DFT results

When the (010) face of orthorhombic Ni2GeSi (space group Pmn21) (slab thickness = 10.7 Å) is calculated with PBE, the mean distance to the nearest neighbour is 2.332 Å, the distance between the film's outermost nuclei is 9.869 Å and the shortest distance between two atoms is 2.270 Å.
We ran PBEsol on monoclinic InGa2Al3P6 (space group Cm) and found that its mean distance from Ga to its 4 nearest neighbours is 2.365 Å.
We ran HSE06 on rhombohedral GeSb2SeTe3 (space group R3m) (-1.5% biaxial strain in the (0001) plane, indexed on the ordered cell) and found that its calculated widest gap near the Fermi level is 0.207 eV and its calculated gap between filled and empty levels is 0.207 eV.
We ran MS2 on Si3CGe2 (space group Imm2) and found that its density of states within about 0.2 eV of the Fermi level is 0.053 states/eV per atom.
When rhombohedral Na3W5 (space group R32) is calculated with PBE, the density is 10.93 g/cm³, the mean distance to the nearest neighbour is 2.610 Å, the lattice constant a is 7.818 Å, the lattice constant c is 8.511 Å, the mean distance from Na to its 12 nearest neighbours is 3.075 Å and the mean distance from W to its 12 nearest neighbours is 2.998 Å.
We ran PBE on the (010) surface of Mn3Pd2Au (space group Cmmm) (18.1 Å film) (remark: doubtful: it includes the strain energy of another functional's geometry) and found that its surface energy is 1.55 J/m².
When a two-dimensional (2D) nanosheet of hexagonal boron nitride (space group P-6m2) (1L) is calculated with LDA, the calculated smallest direct gap is 4.606 eV. In experiments on BN (hexagonal layered, P63/mmc), the smallest direct gap is 6.36 eV (film, 300 K, photocurrent excitation spectroscopy).
When the (001) face of rock-salt lutetium bismuthide (slab thickness = 6.2 Å) is calculated with revPBE (remark: doubtful: it includes the strain energy of another functional's geometry), the surface energy is 0.38 J/m².
When the neutral V_{W} defect in tetragonal WMoO6 (space group P4cc) (supercell size: 32 atoms, reference: pure elements) is calculated with PBE, the defect formation energy is 17.69 eV.
We ran PET-OMat-S (machine-learned potential) on monoclinic Ge5SnSiC5 (space group Pm) and found that its shear modulus (Hill average) is 71.73 GPa, its Young's modulus (Hill average) is 178.9 GPa, its highest zone-centre vibration of the computed cell is 812.2 cm⁻¹, its Poisson's ratio (Hill average) is 0.247, its longitudinal speed of sound in a polycrystal is 6.234 km/s and its transverse speed of sound in a polycrystal is 3.614 km/s.
We ran PBE on TiNbC2 (space group R-3m) and found that its energy of formation is -0.79 eV per atom.
When monoclinic CoPt3Ge2Si2 (space group Pm) is calculated with r2SCAN, the density of states within about 0.4 eV of the Fermi level is 0.256 states/eV per atom.
When cubic Al4SbAs3 (space group P-43m) is calculated with PBE, the volume is 25.1 Å³ per atom.
When monoclinic Ni2BiAsP2 (space group P21) is calculated with AM05 (remark: doubtful: it includes the strain energy of another functional's geometry), the energy of mixing from NiAsP and NiBiP in the Pca21 structure is 38.38 meV/atom.
We ran PET-MAD-S 1.6 (machine-learned potential) on trigonal Sc2Ga3AlN6 (space group P3m1) and found that its elastic constant C44 is 116.4 GPa and its Poisson's ratio (Hill average) is 0.256.
When a neutral Mg vacancy (next to 3 S and 1 Te) in Mg4S2SeTe (space group P3m1) (32-atom cell) is calculated with PBE (remark: doubtful), the net spin moment of the cell is 0.223 μB and the largest spin moment on one atom is 0.098 μB.
We ran PBEsol on Cd substituting for Al (next to 1 As and 3 P) in Al3P2As (space group C222) (1 in 12) and found that its lattice constant a is 5.533 Å, its lattice constant b is 16.88 Å, its lattice constant c is 5.541 Å, its mean distance from the doped site to its 4 nearest neighbours is 2.543 Å and its change in volume per atom is 1.445 %.
We ran PBE on a neutral Si vacancy (site 1 of 4) in SnGeSi4N8 (space group Pm) (28-atom cell) and found that its net spin moment of the cell is 4 μB and its largest spin moment on one atom is 0.666 μB.
We ran PBEsol on the (001) face of rock-salt tantalum monocarbide (slab thickness = 6.7 Å) and found that its work function is 3.86 eV. In experiments on it, the work function is 4.3 eV ((001) face, experiment quoted from Aizawa).
When a two-dimensional (2D) nanosheet of InAlSe2 is calculated with r2SCAN (remark: doubtful), the ionization potential is 6.46 eV.
We ran PBE on orthorhombic Sc2InAlN4 (space group Pmmm) and found that its density is 5.324 g/cm³, its mean distance to the nearest neighbour is 2.172 Å, its lattice constant a is 3.132 Å, its lattice constant b is 4.519 Å, its lattice constant c is 6.342 Å and its mean distance from Sc to its 6 nearest neighbours is 2.240 Å.
We ran WC on GaB3P4 (space group P-43m) and found that its volume is 13.7 Å³ per atom.
When HfWO4 (space group Cmmm) is calculated with PBEsol, the elastic Debye temperature is 417.3 K.
When a sheet of ScNbN2Br2 is calculated with PBEsol (remark: doubtful), the ionization potential is 6.89 eV.